Simulation summary

Compound & Space group & System & Functional & Remark & Volume [Å³/atom] & experiment \\
\hline
Al$_2$VCr$_2$N$_5$ & R3m, #160 & - & PBEsol & doubtful & 8.5 & - \\
Cd$_2$HgSe$_3$ & Imm2, #44 & - & GAM & - & 32.1 & - \\
La$_2$P & I4/mmm, #139 & - & LDA & - & 26.2 & - \\
CuAl$_2$O$_4$ & Fd$\bar{3}$m, #227 & -1% uniaxial strain along [001] & r²SCAN & doubtful: the cells may differ in a second way, such as a distortion that only some of them made, so their differences needn't come from the stated change & 9.5 & unstrained CuAl2O4 (Fd-3m): volume = 9.40 Å³/atom (diffraction) \\
Ir$_2$TiGa & Fm$\bar{3}$m, #225 & - & HSE06 & - & 14.3 & - \\
COS & R3m, #160 & +1% biaxial strain in the (10-10) plane & LDA & - & 18.0 & - \\
Hf2MnPt9 & P4/mmm & spins alternating (001) planes & PBEsol & - & 15.4 & - \\
triclinic CuWO$_4$ & - & +1% uniaxial strain along [001] & PBEsol & - & 11.1 & unstrained CuWO4 (P-1): volume = 11.10 Å³/atom (diffraction) \\